Formula & Space group & Case & Functional & Remark & Result & measured \\
\hline
Zr4TaN4 & I4/m & neutral Ta vacancy, 36-atom cell, from the pure elements & r2SCAN+SOC & doubtful: it includes the strain energy of another functional's geometry & E_form 2.40 eV & - \\
tetragonal Zr2CrZn & P4/mmm & - & DFT-LDA & - & electronic DOS in a window of about ±0.2 eV centered on the Fermi energy 1.099 states/eV per atom; mean carrier speed at the Fermi energy 2.858 10⁵ m/s & - \\
CsTlTcFCl5 & Imm2 & - & HSE06 hybrid DFT & doubtful: it includes the strain energy of another functional's geometry & formation enthalpy -1.29 eV atom⁻¹ & - \\
triclinic K3ReC4N4O2 & P-1 & neutral V_O, 28-atom cell & HSE06 hybrid DFT & - & mean outward relaxation of the nearest neighbours around the defect 0.499 Å; greatest distance moved by any host atom 1.413 Å & - \\
Y6In2C & Fm-3m & (111) surface, 5.6 Å film & HSE06 hybrid DFT & - & E_vac − E_F 3.71 eV & - \\
orthorhombic iridium tetrafluoride (IrF4) & Fdd2 & - & r2SCAN meta-GGA & - & formation enthalpy -1.58 eV atom⁻¹ & - \\
SrCu3Ge2 & C2/m & - & PET-OMAD-S (machine-learned potential) & - & compression modulus 74 GPa & - \\
tetragonal ordered MoGe0.75Si1.25 & P4mm & - & DFT (PBEsol) & - & electronic DOS in a window of about ±0.4 eV centered on the Fermi energy 0.167 states/eV per atom & - \\
orthorhombic ordered In0.625Ga0.375P0.75Sb0.25 & Fmm2 & neutral Cu_i, 32-atom cell & DFT (PBEsol) & - & greatest distance moved by any host atom 0.111 Å & - \\
Ag3AsO4 & R3c & Na substituting for Ag, 1 in 12 & HISS & - & theoretical width of the largest electronic gap close to E_F 2.388 eV; theoretical E_LUMO − E_HOMO 2.388 eV & undoped Ag3AsO4 (P-43n): band gap = 1.6 eV (powder) \\
La2Pd4GeAs3 & C222 & Si substituting for As (5-fold site), 1 in 9 & DFT (PBEsol) & - & electronic DOS in a window of about ±0.4 eV centered on the Fermi energy 0.439 states/eV per atom & - \\
orthorhombic AgSn5Sb4 & Fmmm & In_Sn (next to 1 Ag and 5 Sb), 1 in 15 & r2SCAN meta-GGA & - & energy of substitution -0.21 eV & - \\